DFT results

carbon dioxide (CO2) in #152, boron on the carbon site, 1-in-18 replacement by DFT-r2SCAN -> cell length a 4.045 Å, c-axis length 4.588 Å, mean distance between the dopant and its 4 nearest neighbours 1.454 Å, ΔV_atom/V_atom 1.160 %
SiGeO4 in #14 by TPSS (remark: doubtful: it includes the strain energy of another functional's geometry) -> formation energy per atom -2.2 eV atom⁻¹
r-BN in R3m by DFT (LDA) -> computed Eg (direct) 4.601 eV; vs observed: BN (hexagonal (layered), P63/mmc): smallest direct gap = 6.42 eV (film, 300 K, photocurrent excitation spectroscopy)
indium gallium aluminum oxide (InGa2AlO6) in #8 by RPBE (remark: doubtful: it includes the strain energy of another functional's geometry) -> formation energy per atom -1.8 eV atom⁻¹
In5AsSb4 in #119, titanium on the indium site (site 3 of 3), 20% Ti-doped by DFT (LDA) -> net spin magnetization integrated over the cell 0.920 μ_B, largest local magnetic moment (spin contribution) 0.933 μ_B
Ca2SnPCl3 in #123 by DFT-PBE -> electronic density of states near the Fermi level (within about 0.4 eV) 0.113 states/eV per atom
CeZnSbO in #129 by DFT-PBEsol -> spin polarization P close to the Fermi level 96.36 %, largest local magnetic moment (spin contribution) 0.864 μ_B
Mg3CTe in #221, selenium on the tellurium site, 1-in-8 replacement by DFT-PBEsol -> computed largest energy gap near the Fermi level 0.810 eV, computed electronic gap between occupied and empty levels 0.810 eV
intermetallic PtAu3(010) surface in #12, 7.1 Å thick film by RPBE -> work function Φ 4.6 eV
titanium palladium silicide (TiPdSi2) in #11, (010) face, 3.5 Å thick film by DFT-PBEsol -> mean nearest-neighbour distance 2.454 Å, z_max − z_min of the slab's atomic positions 2.183 Å, shortest interatomic distance 2.317 Å
In5AlP4As2 in #156, silicon on the arsenic site (next to 4 In), 1-in-8 replacement by PET-OMat-S (machine-learned potential) -> substitutional energy 1.4 eV
1T-tin diselenide in #164, bromine on the selenium site, 1-in-18 replacement by PBE+D3(BJ) -> cell length a 3.871 Å, c-axis length 5.877 Å, mean distance between the dopant and its 3 nearest neighbours 2.914 Å, ΔV_atom/V_atom -0.429 %
α-lithium aluminate(11-20) surface, 8.5 Å thick film by SevenNet-l3i5 (machine-learned potential) -> surface energy σ 1.9 J m⁻²
intermetallic NbCo2Al(110) surface in #123, 5.9 Å thick film by DFT-PBEsol -> work function Φ 4.1 eV
In2TeSe in #8, sheet, 2L by vdW-DF-cx (remark: doubtful) -> electron affinity χ 4.2 eV
indium monotelluride (InTe), bromine on the tellurium site in a sheet, 1-in-18 replacement by DFT-PBEsol (remark: doubtful) -> work function Φ 3.9 eV